Q: What does HSE give for SrMnSiO5 (space group P-1)?
A: The computed band gap is 2.93 eV.

Task: estimate the GGA-PBEsol result for tetragonal Al7 Ir1 Re5 (space group I4mm).
Answer: crystallographic density Dx 11.97 g cm⁻³, decomposition energy (negative if stable) 53 meV atom⁻¹ and DOS at the Fermi level 0.33 per eV per atom

Q: What does r²SCAN give for trigonal O6 Te1 Y2 (space group P321)?
A: The self-trapping energy EST for electrons is 1.01 eV, the electron polaron level below the CBM is 2.51 eV and the energy gain from electron self-localization on a metal or metalloid atom is 1.01 eV.

Q: What does r²SCAN give for hexagonal C2 Mo1 W1 (space group P-6m2)?
A: The crystallographic density Dx is 12.15 g cm⁻³, the decomposition energy (negative if stable) is 2 meV atom⁻¹, the cohesive energy (E_coh) is 7.37 eV atom⁻¹ and the DOS at the Fermi level is 0.17 per eV per atom.

Task: estimate the r²SCAN result for tetragonal Al1 Sc1 Y1 (space group I4/mmm).
Answer: modulus of rigidity 38 GPa and elastic modulus 94 GPa

Q: What does r²SCAN+rVV10 give for monoclinic Ba2 Bi3 In2 (space group C2/m)?
A: The E_f is -0.70 eV atom⁻¹.

Task: estimate the HSE result for tetragonal Ge7 Sn1 (space group I-42m).
Answer: E_f 0.03 eV atom⁻¹

Task: estimate the r²SCAN result for cubic Ga7 Na4 Pt6 (space group Im-3m).
Answer: E_f -0.38 eV atom⁻¹

Q: What does r²SCAN+U, scaled to measurement give for rhombohedral Ca1 Cl1 N1 Sr1 (space group R3m)?
A: The Mn²⁺ emission energy (r2SCAN+U) is 1.96 eV.

Q: What does HSE give for Tl4TiO4 (space group I-4)?
A: The computed smallest valence-to-conduction band separation at the same k-point is 2.74 eV.

Task: estimate the r²SCAN+rVV10 result for (As4SeS2)(As4S3)2 (space group Cm).
Answer: modulus of rigidity 9 GPa and elastic modulus 21 GPa

Q: What does r²SCAN+rVV10 give for monoclinic As6 In2 Sr9 Te3 (space group C2/m)?
A: The average volume per atom is 32.3 Å^3/atom.

Task: estimate the r²SCAN result for tetragonal Be3 P1 Pd4 (space group P4/mmm).
Answer: crystallographic density Dx 7.70 g cm⁻³, decomposition energy (negative if stable) 51 meV atom⁻¹, cohesive energy (E_coh) 4.40 eV atom⁻¹ and DOS at the Fermi level 0.27 per eV per atom

Q: What does r²SCAN give for orthorhombic O3 Sc1 Y1 (space group Ibca)?
A: The E_f is -3.83 eV atom⁻¹.

Task: estimate the r²SCAN result for c-Hf3N4.
Answer: crystallographic density Dx 13.02 g cm⁻³, decomposition energy (negative if stable) 87 meV atom⁻¹ and cohesive energy (E_coh) 7.25 eV atom⁻¹
In experiments on it, the density is 13.06 g/cm³ (cubic (c-Hf3N4)).

Q: What does r²SCAN give for monoclinic Ga1 N4 P1 Zn2 (space group Pm)?
A: The magnetization M is 0.00 Bohr magnetons per atom.

Task: estimate the r²SCAN+rVV10 result for cubic CaGeO3 perovskite.
Answer: average volume per atom 10.3 Å^3/atom
When CaGeO3 (Pnma) is measured, the volume is 10.32 Å³/atom (diffraction).

Q: What does r²SCAN give for the tetragonal Al8 Ni6 Pt4 Ti1 Zn1 (1110) surface (space group I4/mmm) (remark: on (1 1 10), C next to Ti, H to Pt and Ti)?
A: The r2SCAN activation energy for CH4 dissociation from the gas phase is 0.54 eV, the DFT-r2SCAN reaction barrier for CH4 dissociation from the adsorbed molecular precursor is 0.78 eV and the CH4 dissociation TS energy (r2SCAN) is 0.54 eV.

Task: estimate the r²SCAN result for tetragonal La1 Pd1 Se1 (space group P4/nmm).
Answer: average volume per atom 24.5 Å^3/atom

Task: estimate the r²SCAN result for cubic Mn1 Pd1 Te1 (space group F-43m).
Answer: maximum atomic magnetic moment μ_max 4.35 μB, magnetization 0.00 T, abs(P(EF)) 0.00 % and energy gain of the FM state over the most stable alternative spin configuration -15 meV per magnetic atom

Q: What does r²SCAN give for the (100) surface of Ga2BAs3 (space group P42/mnm)?
A: The ionization potential is 5.22 eV.

Q: What does r²SCAN give for trigonal Ba1 F2 S1 Sr1 (space group P3m1)?
A: The crystallographic density Dx is 4.29 g cm⁻³, the decomposition energy (negative if stable) is 47 meV atom⁻¹ and the cohesive energy (E_coh) is 5.16 eV atom⁻¹.

Task: estimate the r²SCAN result for cubic As4 In1 Y3 (space group Pm-3m).
Answer: magnetization M 0.00 Bohr magnetons per atom

Q: What does r²SCAN give for Mn6In2C3 (space group P42/m)?
A: The maximum atomic magnetic moment μ_max is 2.86 μB, the magnetization is 1.30 T, the abs(P(EF)) is 40 % and the energy gain of the FM state over the most stable alternative spin configuration is 34.5 meV per magnetic atom.